First-principles data

Task: estimate the HSE06 result for a (010)-oriented orthorhombic K2TlBr3 surface in No. 71 (slab thickness = 6.5 Å).
Answer: computed min. direct gap 4.957 eV

Q: What does HSE06 give for a (110)-oriented orthorhombic Mg2GeSiN4 surface in No. 31 (slab thickness = 8.4 Å)?
A: The computed min. direct gap is 3.047 eV.

Q: What does HSE06 give for a (010)-oriented orthorhombic CaPb4S5 surface in No. 71 (slab thickness = 8.8 Å)?
A: The computed min. direct gap is 1.805 eV.

Task: estimate the HSE06 result for a (11-20)-oriented trigonal CsYCdBr6 surface in No. 149 (slab thickness = 7.2 Å).
Answer: computed min. direct gap 4.601 eV

Q: What does HISS+SOC give for the (010) surface of MgLa2ZrO6 in P21/c (8.6 Å film)?
A: The computed min. direct gap is 5.372 eV.

Q: What does HISS give for tetragonal BaAgSF in No. 129?
A: The computed min. direct gap is 2.983 eV.

Task: estimate the HSE06 result for a (110)-oriented pyrite-type SiN2 surface (slab thickness = 4.7 Å).
Answer: computed min. direct gap 1.275 eV

Task: estimate the HSE06 result for the (11-20) surface of MgSn4Te5 in R-3m (4.4 Å film).
Answer: computed min. direct gap 1.779 eV

Task: estimate the HSEsol+SOC result for a (110)-oriented orthorhombic ordered Cs0.5Rb0.5Au surface in No. 38 (slab thickness = 12.1 Å).
Answer: computed min. direct gap 0.826 eV

Q: What does HSE06+D3 give for a 2D sheet of trigonal InSiTe3 in No. 162 (3 ML)?
A: The computed min. direct gap is 1.241 eV and the orientationally averaged effective hole mass (harmonic average) is 0.301 m_e.

Task: estimate the HSE06 result for orthorhombic CuBSe2 in No. 33.
Answer: computed min. direct gap 2.992 eV

Task: estimate the HSE06 result for a (010)-oriented monoclinic Tl2Se3 surface in No. 15 (slab thickness = 12.6 Å).
Answer: computed min. direct gap 1.454 eV

Q: What does HSE06 give for a (001)-oriented orthorhombic BaSnS3 surface in No. 62 (slab thickness = 7.3 Å)?
A: The computed min. direct gap is 2.087 eV.

Q: What does HSE06 give for a (110)-oriented tetragonal VN surface in No. 109 (slab thickness = 4.7 Å)?
A: The computed min. direct gap is 0.811 eV.

Task: estimate the HSE06 result for a (100)-oriented orthorhombic CaSnO3 surface (slab thickness = 5.7 Å).
Answer: computed min. direct gap 3.553 eV

Task: estimate the optB88-vdW result for K2SnBr4 in C2/m.
Answer: computed min. direct gap 2.551 eV

Q: What does HSE06 give for trigonal GaAl2N3 in No. 157?
A: The computed min. direct gap is 4.769 eV.
As measured, GaAl2N3 (alloy, P63mc) has a band gap of 4.87 eV (film, optical transmittance and reflectance).

Q: What does PBEsol give for a (001)-oriented slab of Mg2ZnO3 (thickness ≈ 13 Å, indexed as {100} in the underlying cubic cell, Cd substituted for the outermost Zn)?
A: The computed min. direct gap is 1.591 eV.

Q: What does r²SCAN give for tetragonal ordered AlP0.5Sb0.5 in No. 122?
A: The computed min. direct gap is 1.514 eV.

Q: What does TASK give for a (100)-oriented tetragonal Li2SrSnSe4 surface in No. 121 (slab thickness = 7.0 Å)?
A: The computed min. direct gap is 3.131 eV.

Q: What does HSE06 give for the (010) surface of Cs2AgCl7 in I4/mmm (15.1 Å film)?
A: The computed min. direct gap is 1.809 eV.

Q: What does HSE06 give for a (001)-oriented monoclinic CsI4 surface in No. 14 (slab thickness = 10.2 Å)?
A: The computed min. direct gap is 2.806 eV.

Q: What does HSE12s give for a (101)-oriented tetragonal LaRhAsF surface in No. 129 (slab thickness = 3.6 Å)?
A: The computed min. direct gap is 0.839 eV.

Q: What does r²SCAN give for trigonal BaMgBiH in No. 156?
A: The computed min. direct gap is 2.116 eV.

Task: estimate the HSE06 result for orthorhombic HCdOF in No. 31.
Answer: computed min. direct gap 3.801 eV

Q: What does HSEsol give for a (100)-oriented β-TaNO surface (slab thickness = 9.8 Å)?
A: The computed min. direct gap is 2.659 eV.
Experiment gives bulk TaNO (P21/c) a smallest direct gap of 2.67 eV (powder, optical).

Task: estimate the HSE06 result for the (010) surface of Cs2Li3Br5 in C2/m (8.7 Å film).
Answer: computed min. direct gap 5.335 eV

Task: estimate the LDA result for a (100)-oriented orthorhombic MgCdZn3Te5 surface in No. 44 (slab thickness = 6.6 Å).
Answer: computed min. direct gap 1.753 eV

Q: What does HSE06 give for the (100) surface of In2Ga2S3Se3 in C2 (14.3 Å film)?
A: The computed min. direct gap is 1.155 eV.

Task: estimate the HSE06 result for a (010)-oriented monoclinic MgLu2TiO6 surface in No. 14 (slab thickness = 11.1 Å).
Answer: computed min. direct gap 4.865 eV

Task: estimate the HSE06+D3 result for a 2D sheet of monoclinic GaCl in No. 12 (1 layer thick).
Answer: computed min. direct gap 1.544 eV and orientationally averaged effective hole mass (harmonic average) 0.145 m_e

Q: What does HSE06 give for a (010)-oriented orthorhombic LiAlSe2 surface in No. 33 (slab thickness = 4.1 Å)?
A: The computed min. direct gap is 4.209 eV.
When bulk LiAlSe2 (Pna21) is measured, the band gap is 3.6 eV (powder, optical band gap).